DFT results

At the MACE-MPA-0 (machine-learned potential) level, Ni6Pt3CuCo4 (P1) shows a formation energy from the elements of -0.03 eV/atom.

According to r2SCAN, the (100) surface of MnFe2Ni (I4/mmm) (6.9 Å film) (remark: doubtful: it includes the strain energy of another functional's geometry) has a specific surface energy of 2.01 J m-2.

At the PET-OMat-S (machine-learned potential) level, a V_Ga (q = 0) center in Al2GaSb3 (P2) (pure-element reservoirs, 24-atom supercell) shows an energy of formation of 2.32 eV.

At the PBEsol level, LaIr2GaGe (P4/nmm) shows an average DOS within approximately ±0.4 eV of the Fermi level of 0.575 states/eV per atom.

At the PBEsol level, Sn5Ge9 (Imm2) shows an average DOS within approximately ±0.4 eV of the Fermi level of 0.102 states/eV per atom.

According to PBEsol, the (110) surface of LaY2Cu (P4/mmm) (9.9 Å film) has an average DOS within approximately ±0.2 eV of the Fermi level of 1.123 states/eV per atom.

At the r2SCAN level, Ni4Pt4FeMn2 (Immm) shows an avg. distance from Mn to its 12 NNs of 2.659 Å.

According to r2SCAN, In3BAs2Sb2 (Cm) has an a of 14.02 Å, a unit-cell edge length b of 4.211 Å, a c-axis length of 7.452 Å, a calculated density of 5.726 g/cm3, an average nearest-neighbor distance of 2.425 Å and a ∠(a, c) of the conventional cell of 99.15 deg.

According to MACE-MPA-0 (machine-learned potential), Ba3In2Bi3Sb (Cm) has a Hill shear modulus of 10.76 GPa, a Hill-averaged Young's modulus of 28.01 GPa, a highest Gamma-point phonon wavenumber of the calculated cell of 114.4 cm⁻¹, a mixing energy relative to Ba3In2Bi4 and Ba3In2Sb4 in the C2/m structure of 0.082 meV atom⁻¹, a Poisson's ratio (Voigt–Reuss–Hill average) of 0.302 and a v_L (polycrystal) of 2.389 km/s.

According to r2SCAN, In2Se (0001) (P63/mmc) (16.9 Å slab) has an average DOS within approximately ±0.2 eV of the Fermi level of 0.288 states/eV per atom.

At the LDA level, an isolated sheet of ordered In0.625Ga0.375Te0.25Se0.75 (Cm) (1-layer slab) shows an EA of 4.41 eV.

At the PBEsol level, FrLi2As (Pmmn) shows an elastic Debye temperature θ_D of 169.8 K.

At the PBEsol level, Pd2CaPAs (I4mm) (remark: without LO-TO splitting) shows a highest optical phonon frequency at Γ of 349 cm⁻¹.

At the HSE06 level, a Si_N center (site 1 of 4) in ordered In0.25Al0.75N (P21) (substitution level 1/16) shows an a of 5.605 Å, a unit-cell edge length b of 5.279 Å, a c-axis length of 6.531 Å, an average nearest-neighbor distance at the 4-coordinate dopant site of 2.324 Å and a relative change in mean atomic volume of 5.379 %.

At the HSE06 level, Cd2Cu2Ba2S5 (C2/m) shows a volume per atom of 23.4 Å³ per atom.

At the PET-OMat-S (machine-learned potential) level, Ti5Zn4Al (P4/mmm) shows a formation energy from the elements of -0.25 eV/atom.

At the PBEsol level, a (100) film of YMnPdSi2 (about 8 Å thick) shows a magnetization M of 0.59 μ_B/atom.

At the PBEsol level, Ga2Zn2SrBa2 (R-3m) shows an elastic stiffness coefficient c33 of 17.48 GPa, an elastic stiffness coefficient c44 of 4.44 GPa, a Poisson's ratio (Voigt–Reuss–Hill average) of 0.284, a v_L (polycrystal) of 2.531 km/s, a transverse sound velocity v_t of the polycrystalline aggregate of 1.389 km/s and an elastic Debye temperature θ_D of 145.1 K.

At the r²SCAN+D3(BJ) level, a V_S (q = 0) center in ordered Hf0.75Ti0.25S0.5Se1.5 (C2/m) (36 atoms/cell) shows a mean outward relaxation of the nearest neighbours around the defect of 0.378 Å and a largest displacement magnitude among host-lattice atoms of 0.389 Å.

At the PBEsol+D3 level, CsClF6 (11-20) (R-3m) (8.6 Å slab) (remark: doubtful: it includes the strain energy of another functional's geometry) shows a specific surface energy of 0.29 J m-2.

According to r2SCAN, a (010)-oriented slab of TaTiO4 (around 11 Å in thickness, indices relative to the ordered structure's axes) has a work function Φ of 4.08 eV.

According to r2SCAN, an In_Ge center (site 2 of 2) in HfGe3O8 (C2/m) (substitution level 1/9) has a ΔE_sub of 2.18 eV.

At the HSE06 level, a Zr_Ga center (4-fold site) in Ga2Ca2O5 (Ima2) (substitution level 1/8) shows a ΔE_sub of -0.88 eV.

At the PBEsol level, ordered Mg0.5Cd0.5Zn2P2 (C2/m) shows a transverse sound velocity v_t of the polycrystalline aggregate of 2.574 km/s and an elastic Debye temperature θ_D of 331.2 K.

At the LDA level, KRbSe5 (010) (Cm) (8.4 Å slab) shows a calculated bandgap energy of 1.09 eV.

According to PBEsol, an isolated sheet of AcFBrI (remark: doubtful) has an ionization energy of 6.65 eV.

At the HSE06 level, Cu4Pd5 (110) (I4/mmm) (11.4 Å slab) shows a calculated bandgap energy of 0.00 eV.

According to rev-vdW-DF2, AlPdMg2 (0001) (P63/mmc) (4.3 Å slab) has an average DOS within approximately ±0.2 eV of the Fermi level of 0.310 states/eV per atom.

According to r2SCAN, Ruddlesden-Popper SnBa2O4 (100) (I4/mmm) (8.3 Å slab) has a specific surface energy of 0.94 J m-2.

In the lab, VScO4 (I41/amd) shows an optical gap of 3.49 eV (77 K, lowest band of the luminescence excitation spectrum). According to B3PW91, zircon-type VScO4 has a calculated largest E_g near the Fermi energy of 4.428 eV and a calculated E_LUMO − E_HOMO of 4.428 eV.

At the HSE12 level, BiKSTe (11-20) (R3m) (8.6 Å slab) shows a calculated minimum direct band gap of 2.640 eV.

At the optB88-vdW level, Al3TaTi2 (010) (Cmmm) (5.9 Å slab) shows an average DOS within approximately ±0.2 eV of the Fermi level of 0.979 states/eV per atom.